DFT results

| formula | space group | case | functional | calculated E_g [eV] | measured |
|---|---|---|---|---|---|
| Hf2Ti2BiSb | I4mm | - | revTPSS | 0.00 | - |
| Zn2Hg4Se5Te | P3m1, no. 156 | - | DFT (LDA) | 0.00 | - |
| B2 RuAl | Pm-3m, no. 221 | -4.5% uniaxial strain along [111] | hybrid DFT (HSE06) | 0.00 | unstrained RuAl (Pm-3m): band gap = 0 eV (metallic, no gap) |
| CuO | Fm-3m | - | HSE06+D3(BJ) | 0.00 | - |
| Sr3AsBi | Pmmn, no. 59 | - | DFT (r2SCAN) | 1.12 | - |
| HgZn3SeTe3 | Pmm2, no. 25 | +1.12% shear strain between [100] and [010] | HISS+SOC | 1.41 | - |
| Cs3SO4H | P-43m, no. 215 | on the lattice of Cs3SO4F | DD-RSH-CAM | 5.73 | - |
| SrAu2In5 | C2/m, no. 12 | - | HSE03 | 0.00 | - |
| In6AlAs6Bi | R3m, no. 160 | - | DFT-PBEsol | 0.00 | - |
| LuVN2 | P6_3/mmc, no. 194 | on the lattice of LuNbN2 | hybrid DFT (HSE06) | 0.33 | - |
| CdZr3N | Pmmm, no. 47 | on the lattice of MgZr3N | DFT-PBEsol | 0.00 | - |
| Rb2PdCl3Br | Amm2, no. 38 | - | hybrid DFT (HSE06) | 3.06 | - |
| GaAl7N4P4 | R3m | - | hybrid DFT (HSE06) | 0.25 | - |
| BaCa5Ga2O2 | I4/mmm, no. 139 | - | hybrid DFT (HSE06) | 0.00 | - |
| CeTeH | P6_3/mmc, no. 194 | - | DFT (LDA) | 0.00 | - |
| GeSi7 | Pmm2, no. 25 | - | DFT-PBEsol | 0.41 | - |